Simulation summary

Within HSE06+D3(BJ), the silver fluoride AgF2 (space group #64) (+0.5% biaxial strain in the (010) plane) is found to have a theoretical energy gap of 0.00 eV. Experimentally, unstrained AgF2 (alpha-AgF2, Pbca) has a band gap of 2.2 eV (ceramic, spectroscopic ellipsometry).
Within HSE12, the bismuth telluride BiTe (space group #194) (remark: doubtful) is found to have an electronic density of states near the Fermi level (within about 0.2 eV) of 0.840 states/eV per atom.
Within SevenNet-0 (machine-learned potential), Hf2RuGe (space group P21/m) is found to have a lowest optical phonon frequency at Γ (imaginary shown as negative) of 50.95 cm^-1.
the magnesium cadmium mercury selenide Mg3Cd2HgSe6 (space group #156) (at 4 GPa) was studied in HSE06 hybrid DFT, where its theoretical energy gap equals 1.81 eV.
Within PET-OMat-S (machine-learned potential), the copper manganese hafnium sulfide Cu2MnHfS4 (space group #121) (-1% biaxial strain in the (010) plane) is found to have an energy difference ΔE with respect to the unstrained lattice of 1.328 meV per atom and a ⟨σ∥⟩ (tension positive) of -1.045 GPa.
IrCoAl2 intermetallic (space group #123) (+3% biaxial strain in the (001) plane) was studied in GGA-PBEsol, where its electronic density of states near the Fermi level (within about 0.2 eV) equals 0.320 states/eV per atom, its mean magnitude of the group velocity on the Fermi surface equals 4.078 10⁵ m/s, its spin polarization around the Fermi energy equals 20.20 %, its largest on-site spin moment equals 0.354 μ_B, its energy difference ΔE with respect to the unstrained lattice equals 25.60 meV per atom and its ⟨σ∥⟩ (tension positive) equals 10.76 GPa.
Within PBEsol+DMFT, FePd2PtNi4 (space group Pmmm) is found to have a maximum PM-phase persistent d-shell moment of 2.794 μ_B and a largest instantaneous d-shell magnetic moment of 2.942 μ_B.
the potassium manganese chloride KMn2Cl7 (space group #65) was studied in HSE06 hybrid DFT (remark: not the ground state), where its largest on-site spin moment equals 3.826 μ_B.